DFT (PBE) gives GaAlO3 in R-3 a volume of 9.4 Å³ per atom.
As measured, KBr (Fm-3m) has a volume of 35.69 Å³/atom (diffraction). SevenNet-l3i5 (machine-learned potential) predicts that B2 potassium bromide has a volume of 33.0 Å³ per atom.
DFT (PBE) predicts that Cd2Zn2PbGeO8 in Pmm2 has a volume of 13.1 Å³ per atom.
DFT (PBEsol) predicts that ordered Hf0.25Zr0.5Ti0.25O2 in P-1 has a volume of 12.0 Å³ per atom.
Experiment gives Ge (Fd-3m) a volume of 22.63 Å³/atom (diffraction). r2SCAN meta-GGA gives Ge (germanium) a volume of 22.8 Å³ per atom.
PET-MAD-S 1.6 (machine-learned potential) gives Y2CaSe4 in Fd-3m a volume of 30.8 Å³ per atom.
r2SCAN meta-GGA predicts that NiIrSi2 in Pmn21 has a volume of 13.3 Å³ per atom.
DFT (PBE) gives CdSnHg2S4 in P4/mmm a volume of 22.5 Å³ per atom.
r2SCAN meta-GGA gives ZrTiNbN3 in Imm2 a volume of 10.8 Å³ per atom.
DFT (PBEsol) gives MnPd2Li in Fm-3m a volume of 13.6 Å³ per atom.
DFT-LDA gives Cd2ZnS2Se in Cm a volume of 22.8 Å³ per atom.
EAM (force field) gives NiAl7 in Fmmm a volume of 16.0 Å³ per atom.